First-principles data

IrGe (iridium germanide) [P2₁3, No. 198] by DFT (PBEsol) → density of states N(E) averaged over approximately EF ± 0.2 eV 0.174 states/eV per atom, polycrystalline shear modulus in the Voigt-Reuss-Hill approximation 58.69 GPa, aggregate Young's modulus Y (VRH) 162.2 GPa, elastic constant C11 316.3 GPa, elastic constant C12 184.8 GPa, elastic constant C44 54.40 GPa
1T-hafnium(IV) selenide, uniaxially strained by -0.8% along [11-20] by HSE06+D3(BJ) → lowest optical-branch frequency at the BZ center (negative for an imaginary mode) 111.0 1/cm
Y₃Co₂Ga intermetallic [P4/mmm, No. 123], (001) in-plane biaxial strain of -1.5% by SevenNet-l3i5 (machine-learned potential) → strain energy 3.033 meV atom⁻¹, average of the two in-plane principal stresses (tension taken as positive) -1.589 GPa
BaMgCu [P4/nmm] by optB86b-vdW → ΔEf -0.06 eV/atom
HfCoZn intermetallic [Cmcm, No. 63] by OFR2 → ΔEf -0.39 eV/atom
SrPd intermetallic [Cmcm, No. 63] by r2SCAN meta-GGA → density ρ 5.939 g/cc, mean NN distance 2.980 Å, lattice constant a 4.236 Å, lattice parameter b 11.33 Å, cell length c 4.523 Å, Pd-site bond length averaged over the 2 nearest neighbours 2.775 Å [lab value: a = 4.19, b = 11.31, c = 4.52 Å (on the paper's own axes)]
Pb₄CGe₃ [P-4m2, No. 115], (001) in-plane biaxial strain of -3% by HSE06 hybrid DFT → calculated E_gap 0.00 eV
CoPdCu₂In intermetallic [P3m1, No. 156], lattice fixed to that of CoPdAu₂In by mBEEF → density of states N(E) averaged over approximately EF ± 0.2 eV 0.510 states/eV per atom, spin polarisation of the electronic states near the Fermi level -22.21 %, maximum site-projected spin moment 2.063 μ_B
Rb₂ZrBr₆ (rubidium zirconium bromide) [I4/m, No. 87] by r2SCAN meta-GGA → V/N 34.8 Å³/atom
Rh₂AlSi₂ (rhodium aluminum silicide) [P-3m1, No. 164] by OFR2 → density of states N(E) averaged over approximately EF ± 0.2 eV 0.236 states/eV per atom
MgCdZn₃SSe₄ [Cm, No. 8] by CAM-B3LYP → bulk modulus B 61 GPa
CaNa₂SiSTe₃ [Cm, No. 8] by r2SCAN meta-GGA → CBM effective mass 0.50 m0
K₃Sc₃Te₅Se [Cm, No. 8] by HSE06 hybrid DFT → calculated E_gap 1.68 eV
RbNaPtC₂ (rubidium sodium platinum carbide) [P3m1, No. 156] by DFT-LDA (remark: without LO-TO splitting) → maximum zone-center phonon frequency (no LO-TO splitting) 1810 1/cm
PdZn3 [I4/mmm] by DFT (PBEsol) → resistivity–mean free path product in the basal plane 9.249 10⁻¹⁶ Ω m², ρ0 × λ (∥ c) 17.08 10⁻¹⁶ Ω m²
Hg₃As₂Br₂ [P-1, No. 2] by r2SCAN+D3(BJ) → ΔEf -0.34 eV/atom
Al₂B₃N₄P [Imm2, No. 44] by DFT-LDA (remark: doubtful) → reciprocal of the direction-averaged inverse hole effective mass 0.387 m0
iridium monoboride [P6₃/mmc, No. 194] by r2SCAN+rVV10 → V/N 10.4 Å³/atom
TaWV₂Ge₂ (tantalum tungsten vanadium germanide) [P4mm, No. 99] by PET-MAD-S 1.6 (machine-learned potential) (remark: doubtful: the cell is unstable against strain in DFT) → elastic constant C44 85.47 GPa, Poisson's ratio (Hill) 0.389
Zr₄RuCu intermetallic [Cmmm, No. 65], (100) in-plane biaxial strain of +0.5% by HSE06 hybrid DFT (remark: without LO-TO splitting) → maximum zone-center phonon frequency (no LO-TO splitting) 233 1/cm
HInSe₂ [R3m, No. 160] by r2SCAN meta-GGA → reciprocal of the direction-averaged inverse hole effective mass 0.787 m0
SbBr3 [P-1], at 2 GPa by rVV10 → V/N 31.0 Å³/atom [lab value: SbBr3 (P212121) at ambient pressure: volume 34.39 Å³/atom (diffraction)]
Zr₃Ti₃Si₂P [P-62m, No. 189] by r2SCAN meta-GGA → density of states N(E) averaged over approximately EF ± 0.2 eV 0.352 states/eV per atom
Ga4AlBN6 [R3], +2% uniaxial strain along [0001] by HSE06 hybrid DFT → calculated lowest direct bandgap 3.859 eV
ZrAuCd₂ intermetallic [P4/mmm, No. 123] by WC → density of states N(E) averaged over approximately EF ± 0.2 eV 0.827 states/eV per atom, Fermi velocity averaged over the Fermi surface 4.344 10⁵ m/s
MgCdS₂ (magnesium cadmium sulfide) [I4₁/amd, No. 141] by PET-OMAD-S (machine-learned potential) → V/N 18.7 Å³/atom
Ga₂AlN₃ (gallium aluminum nitride) [I-4m2, No. 119], at 10 gigapascals by r2SCAN meta-GGA → V/N 10.6 Å³/atom
SrMn₂NAs [Cmcm, No. 63], lattice fixed to that of CaMn₂NAs by SOGGA → maximum site-projected spin moment 2.023 μ_B
ZrTa3Si4Te4 [I4mm] by SCAN+rVV10 → V/N 21.3 Å³/atom
TiAuZn intermetallic [P4mm, No. 99] by r2SCAN meta-GGA → density ρ 10.74 g/cc, mean NN distance 2.744 Å, lattice constant a 2.949 Å, cell length c 11.02 Å, d_avg (Au site to first-shell neighbours) 2.953 Å
TaB [Cmcm] by DFT (PBEsol) → density of states N(E) averaged over approximately EF ± 0.2 eV 0.210 states/eV per atom, Fermi velocity averaged over the Fermi surface 6.586 10⁵ m/s
KNa₂As (potassium sodium arsenide) [Fm-3m, No. 225] by DFT-LDA → V/N 23.1 Å³/atom